DFT results

crystal & space group & case & method & result & experiment \\
\hline
orthorhombic TaNbAsP & Imm2 & (010) surface plane, thickness t = 3.4 Å & r2SCAN & EA 4.81 eV & - \\
hexagonal CrNb$_{3}$S$_{6}$ & P6$_{3}$22 & - & PBEsol & mean density of states in a window of roughly ±0.4 eV centred on E$_{F}$ 0.265 states/eV per atom; spin polarization ratio near the Fermi energy 47.95 %; max. atomic spin moment m$_{s}$ 2.455 Bohr magnetons & - \\
trigonal Cu$_{2}$GaInO$_{4}$ & P$\bar{3}$m1 & neutral $\mathrm{Ga_{Cu}}$, 32-atom supercell & HSE06 & calculated largest E$_{g}$ near the Fermi energy 1.063 eV; calculated occupied-unoccupied gap 1.063 eV & - \\
tetragonal BaZnPF & P4/nmm & (100) surface plane, thickness t = 6.3 Å & PET-MAD-S 1.6+D3(BJ) (machine-learned potential) & surface energy σ 0.91 J/m^2 & - \\
tetragonal Hf$_{3}$TiCN$_{3}$ & P4mm & (110) surface plane, thickness t = 6.8 Å & r2SCAN+rVV10 & WF 2.53 eV & - \\
cubic BaSnO$_{3}$ & Pm$\bar{3}$m & - & LDA & bulk elastic modulus 168 GPa & bulk modulus 178 GPa (cubic perovskite, powder, high-pressure x-ray diffraction) \\
cubic Mg$_{3}$P$_{2}$ & Pn$\bar{3}$m & - & HSE06@PBE & calculated band-gap energy 1.80 eV & Mg3P2 (Ia-3): band gap 1.6 eV (approximate value) \\
rutile-type SiO$_{2}$ & - & - & PBEsol & volume per atom 8.0 Å³ per atom & volume 7.75 Å³/atom (diffraction) \\